DFT results

Formula & Symmetry & System & Theory & Remark & Result & measured \\
\hline
Ag2MgSnSe4 & Pc & temperature: 300, bands: hse06, carriers: holes, doping: 19 & perturbation theory (r2SCAN) & - & AMSET input high-frequency relative permittivity 6.9 & - \\
cubic LiI & - & - & r2SCAN+D4 & without LO-TO splitting & ω_max(Γ) 134 cm-1 & LiI (Fm-3m): highest zone-centre phonon 144 cm⁻¹ (film, far-infrared transmission) \\
Cs4Si4Te3Se7 & P213 & temperature: 150 & r2SCAN+rVV10 & - & lattice thermal conductivity κ_L in the c direction at 150 K from the phonon BTE with the r2SCAN functional 0.22 W m-1 K-1 & - \\
K3CuIn4Se8 & P21 & - & r2SCAN+rVV10 & - & rigidity modulus 15 GPa; elastic modulus 37 GPa & - \\
Mg19Zn8N18 & I4/mmm & - & r2SCAN & - & density ρ 2.86 g/cm³; energy relative to the most stable decomposition products 24 meV per atom; cohesive energy 3.58 eV/atom & - \\
Ti2Tc2C3 & C2/m & - & r2SCAN & - & magnetization M 0.00 μB per atom & - \\
CAsOF7 & Cm & - & rev-vdW-DF2 & - & magnetization M 0.00 μB per atom & - \\
ordered Cs2Te1.5S1.5(010) slab & P1 & - & r2SCAN+rVV10 & - & surface energy 0.25 J/m^2 & - \\
Cu2PdO3 & Cccm & temperature: 300 & r2SCAN+U & - & Γ_4ph/Γ_total of heat-carrying phonons at 300 K (r2SCAN+U, BTE) 8.2 %; phonon mean free path at 50% cumulative lattice thermal conductivity at 300 K (BTE, r2SCAN+U) 138.4 nm; increase in κ_L for isotopically pure versus natural material at 300 K in r2SCAN+U 4.8 % & - \\
ThMo2O6 & Pnma & - & r2SCAN+U & - & compression modulus 193 GPa & - \\
MgTaVRhIr2Sb3 & Cm & - & r2SCAN & - & computed bandgap energy 0.44 eV & - \\
VFeNi2B3 & Pnma & - & r2SCAN & - & highest magnetic moment on any atom 1.94 μ_B; saturation magnetization 0.00 T; absolute value of the spin polarization at E_F 0.00 %; energy of the lowest non-ferromagnetic order relative to the ferromagnetic state -15.3 meV per magnetic atom & - \\